First-principles data

Calculations on hafnium dioxide [Pca2$_1$] with SevenNet-l3i5+D3(BJ) (machine-learned potential) yield a heat of formation of -3.61 eV/atom. Experimentally, HfO2 (P21/c) has a formation enthalpy of -1145 kJ/mol (298 K, Barin thermochemical tables). Calculations on ZnSiCl$_6$ [P-3] with PBE yield a heat of formation of -0.96 eV/atom. Calculations on MgBeS$_4$ [P2$_1$/c] with PBE yield a heat of formation of -0.64 eV/atom. With PET-OMat-S (machine-learned potential), we obtain for CaZrPb2Si2 [Imm2] a heat of formation of -0.05 eV/atom. Calculations on Na$_2$MnCoO$_3$ [P2$_1$2$_1$2$_1$] with PBE+U yield a heat of formation of -1.61 eV/atom. With PBEsol, we obtain for Ba$_2$PbNb$_3$O$_9$ [P4/mmm] a heat of formation of -2.66 eV/atom. Calculations on Nb4AlTe8 [F-43m] with PBE yield a heat of formation of -0.46 eV/atom. Calculations on Cd$_3$HgZn$_2$S$_6$ [Cm] with PBE yield a heat of formation of -0.58 eV/atom. With PET-OMAD-S (machine-learned potential), we obtain for TiHf$_2$Si$_6$ [C222] a heat of formation of -0.59 eV/atom. Calculations on WReS4 [P-6m2] with PBE (remark: doubtful: it includes the strain energy of another functional's geometry) yield a heat of formation of -0.59 eV/atom. Calculations on Ge$_9$C [R3m] with PET-MAD-S 1.6 (machine-learned potential) yield a heat of formation of 0.27 eV/atom. With rev-vdW-DF2, we obtain for GaInBN$_3$ [Cmcm] a heat of formation of -0.09 eV/atom. With PBEsol, we obtain for Pb$_2$AsVO$_6$ [Pmm2] a heat of formation of -1.60 eV/atom. With rev-vdW-DF2, we obtain for Na$_2$NI [P-6m2] (remark: doubtful: it includes the strain energy of another functional's geometry) a heat of formation of -0.68 eV/atom. Calculations on ordered NbMoGe$_{1.5}$Si$_{2.5}$ [Amm2] with r²SCAN yield a heat of formation of -0.31 eV/atom. Calculations on VMoSe$_3$Te [P3m1] with LDA (remark: doubtful: it includes the strain energy of another functional's geometry) yield a heat of formation of -0.58 eV/atom. Calculations on CoPt$_3$Ge$_2$Si$_2$ [Pm] with MACE-MPA-0 (machine-learned potential) yield a heat of formation of -0.54 eV/atom. Calculations on ordered Sc$_{0.75}$Al$_{0.25}$N [R-3m] with PET-MAD-S 1.6 (machine-learned potential) yield a heat of formation of -2.00 eV/atom. Calculations on ordered SnS$_{0.6}$Te$_{0.4}$ [I4/mmm] with SevenNet-0 (machine-learned potential) yield a heat of formation of -0.35 eV/atom. With PET-OMat-S (machine-learned potential), we obtain for Cr$_4$Sn$_2$CN [P-3m1] a heat of formation of -0.08 eV/atom. With PBE+U, we obtain for Li$_2$Ni$_3$AlO$_6$ [C2] a heat of formation of -1.94 eV/atom. Calculations on SrAl$_2$B$_2$O$_7$ [R32] with PBEsol yield a heat of formation of -2.89 eV/atom. Calculations on HfSn$_3$O$_8$ [P2/m] with SCAN (remark: doubtful: it includes the strain energy of another functional's geometry) yield a heat of formation of -2.38 eV/atom. With PBE, we obtain for PrGa$_2$Al$_2$ [I4/mmm] a heat of formation of -0.49 eV/atom.